## zinc-blende MgS
HSE06@PBE results
computed minimum direct energy gap: 4.498 eV

## lanthanum scandium aluminum oxide (La2ScAlO6) (space group #123), P = 2.5 GPa
HSE03 results
computed minimum direct energy gap: 4.100 eV

## C3Si (space group #156), applied [0001]–[1-100] shear of +3.6%
r²SCAN results
computed minimum direct energy gap: 3.450 eV

## MgSiAs2 (space group #33)
HSE06@PBE results
computed minimum direct energy gap: 2.261 eV
experiment: MgSiAs2 (I-42d): band gap = 1.83 eV

## HfGeO4 (space group #119)
HSE06@PBE results
computed minimum direct energy gap: 5.380 eV

## ScGaN2 (space group I41/amd)
GGA-PBEsol results
computed minimum direct energy gap: 1.488 eV

## lutetium tantalum oxide (LuTaO4) (space group #115)
GGA-PBE results
computed minimum direct energy gap: 2.652 eV

## cubic BP, -2.4% (110) biaxial strain
PBE0 results
computed minimum direct energy gap: 4.736 eV
experiment: BP (F-43m): smallest direct gap = 4.25 eV (film, photo- and electroreflectance)

## alpha-V2O5 (space group Pmmn)
r²SCANh results
computed minimum direct energy gap: 3.163 eV
experiment: smallest direct gap = 2.3 eV (powder, diffuse reflectance)

## stishovite (SiO2) (space group P42/mnm)
LDA results
computed minimum direct energy gap: 5.497 eV
experiment: optical gap = 8.75 eV (single crystal, 290 K, optical absorption threshold)

## hexagonal La2O3 (space group P-3m1)
GGA-PBEsol results
computed minimum direct energy gap: 3.868 eV
experiment: La2O3 (C-form, Ia-3): optical gap = 5.6 eV (film, onset of strong absorption, UV absorption edge)

## Ga2AlP3 (space group P3m1), +2% biaxial strain in the (0001) plane, other dimensions held
HSE06@PBE results
computed minimum direct energy gap: 2.376 eV

## MgHgSeTe (space group #25)
GW (G0W0 from PBE) results
computed minimum direct energy gap: 1.045 eV

## MgTe (space group F-43m)
r²SCAN results
computed minimum direct energy gap: 3.101 eV
experiment: band gap = 3.5 eV (quoted in the Experimental column of Table 1)

## Cd4SSeTe2 (space group #160), +1.5% (0001) biaxial strain
GGA-PBE results
computed minimum direct energy gap: 0.145 eV

## ordered Mg0.25Zn0.75O (space group #156), under uniaxial strain of -3% in the [0001] direction
PBE0@PBE results
computed minimum direct energy gap: 3.797 eV
experiment: Mg0.25Zn0.75O (alloy, wurtzite, P63mc): band gap = 3.8 eV (film, 300 K, optical absorption)

## ordered Hf0.75Zr0.25O2 (space group #123)
HSE06@PBE results
computed minimum direct energy gap: 5.371 eV

## cubic BaZrO3 (space group Pm-3m), started as Pm-3m
GW (G0W0 from PBE) results
computed minimum direct energy gap: 4.852 eV
experiment: smallest direct gap = 4.89 eV (cubic perovskite, UV-visible transmittance)

## ordered RbCl0.5Br0.5 (space group #123), +3% (001) biaxial strain
GW (G0W0 from PBE) results
computed minimum direct energy gap: 6.462 eV

## magnesium cadmium zinc selenide (Mg6CdZnSe8) (space group #12)
LDA results
computed minimum direct energy gap: 0.440 eV

## monoclinic HfO2 (space group #14), under biaxial strain of +2.4% in the (001) plane, other dimensions fixed
GGA-PBEsol results
computed minimum direct energy gap: 3.991 eV
experiment: unstrained HfO2 (monoclinic, P21/c): smallest direct gap = 5.61 eV (powder, 300 K, diffuse reflectance)

## sodium arsenide (NaAs) (space group #19)
PBEsol+D3(BJ) results
computed minimum direct energy gap: 0.695 eV

## Mg5Zn3Se6Te2 (space group #1), P1 ordering, 58% unlike pairs
GLLB-SC results
computed minimum direct energy gap: 3.158 eV

## yttrium scandium bismuth oxide (YScBi2O6) (space group #146)
LDA results
computed minimum direct energy gap: 2.576 eV

## antifluorite Li2Se (space group #225), under biaxial strain of +1.5% in the (110) plane, other dimensions fixed
HSE results
computed minimum direct energy gap: 4.124 eV

## CaCO3 (space group #62)
HSE06@PBE results
computed minimum direct energy gap: 6.929 eV

## Bi2As2SeS3Te2, 2D sheet
HSE results
computed minimum direct energy gap: 1.262 eV

## SiGe (space group P-6m2)
GW (G0W0 from PBE) results
computed minimum direct energy gap: 0.991 eV

## 3C-SiC
GFN1-xTB (tight binding) results
computed minimum direct energy gap: 3.830 eV
experiment: smallest direct gap = 6.0 eV (cubic, 300 K)

## ordered Mg0.5Zn0.5F2 (space group #65), applied [010]–[001] shear of +4.5%
HSE06@PBE results
computed minimum direct energy gap: 7.359 eV

## Pb2SeTe (space group P3m1)
RPBE results
computed minimum direct energy gap: 1.427 eV
experiment: PbSe0.5Te0.5 (alloy, Fm-3m): band gap = 0.3 eV (300 K, optical gap)

## Li4OI2, 2D sheet, +2.25% in-plane biaxial strain
HSE results
computed minimum direct energy gap: 5.551 eV